At the optB88-vdW level, GaAlNP [Pmm2, orthorhombic] (remark: doubtful) shows an electronic DOS in a window of about ±0.2 eV centered on the Fermi energy of 0.030 states/eV per atom.

At the DFT (PBEsol) level, AgIn₃ [P3̄m1, trigonal] shows an electronic DOS in a window of about ±0.2 eV centered on the Fermi energy of 0.443 states/eV per atom, a Fermi velocity averaged over the Fermi surface of 10.38 10⁵ m/s, a direction-averaged ω_p of 8.930 eV, an intraband plasma energy for polarisation parallel to the basal plane of 8.892 eV, an intraband plasma frequency ω_p (E ∥ c) of 9.006 eV and an orientation-averaged ρλ product of 8.382 10⁻¹⁶ Ω m².

At the DFT (PBEsol) level, TaMo₂ [I4/mmm, tetragonal] shows an electronic DOS in a window of about ±0.2 eV centered on the Fermi energy of 0.429 states/eV per atom, a Fermi velocity averaged over the Fermi surface of 7.965 10⁵ m/s, a direction-averaged ω_p of 7.143 eV, an intraband plasma energy for polarisation parallel to the basal plane of 7.365 eV, an intraband plasma frequency ω_p (E ∥ c) of 6.676 eV and an orientation-averaged ρλ product of 8.757 10⁻¹⁶ Ω m².

According to DFT (PBEsol), SbGaNAs [Pmm2, orthorhombic] has an electronic DOS in a window of about ±0.2 eV centered on the Fermi energy of 0.243 states/eV per atom, a Fermi velocity averaged over the Fermi surface of 5.704 10⁵ m/s, a direction-averaged ω_p of 3.550 eV and an orientation-averaged ρλ product of 25.10 10⁻¹⁶ Ω m².

At the DFT (PBEsol) level, rock-salt zirconium nitride (+1% uniaxial strain parallel to [110]) shows an electronic DOS in a window of about ±0.2 eV centered on the Fermi energy of 0.327 states/eV per atom, a Fermi velocity averaged over the Fermi surface of 10.26 10⁵ m/s, a direction-averaged ω_p of 8.857 eV, an orientation-averaged ρλ product of 6.611 10⁻¹⁶ Ω m², an energy difference ΔE with respect to the unstrained lattice of 1.139 meV/atom and an axial stress under uniaxial loading (tensile positive) of 3.210 GPa. In experiments on ZrN (Fm-3m), the plasma energy is 7.66 eV (film, 295 K, Drude-Lorentz fit to published optical spectra).

At the DFT (PBEsol) level, niobium dicarbide [P6/mmm, hexagonal] (in the unit cell of NbB₂) shows an electronic DOS in a window of about ±0.2 eV centered on the Fermi energy of 0.506 states/eV per atom, a Fermi velocity averaged over the Fermi surface of 7.617 10⁵ m/s, a direction-averaged ω_p of 9.857 eV, an intraband plasma energy for polarisation parallel to the basal plane of 9.902 eV, an intraband plasma frequency ω_p (E ∥ c) of 9.769 eV and an orientation-averaged ρλ product of 4.344 10⁻¹⁶ Ω m².

At the DFT (PBEsol) level, δ-tungsten carbide shows an electronic DOS in a window of about ±0.2 eV centered on the Fermi energy of 0.145 states/eV per atom, a direction-averaged ω_p of 3.322 eV, an intraband plasma energy for polarisation parallel to the basal plane of 3.362 eV, an intraband plasma frequency ω_p (E ∥ c) of 3.240 eV, an orientation-averaged ρλ product of 24.74 10⁻¹⁶ Ω m² and a resistivity–mean free path product in the basal plane of 23.41 10⁻¹⁶ Ω m².

At the rSCAN level, palladium [Fm3̄m, cubic] (at 6 GPa) shows an electronic DOS in a window of about ±0.2 eV centered on the Fermi energy of 1.953 states/eV per atom and a Fermi velocity averaged over the Fermi surface of 3.091 10⁵ m/s.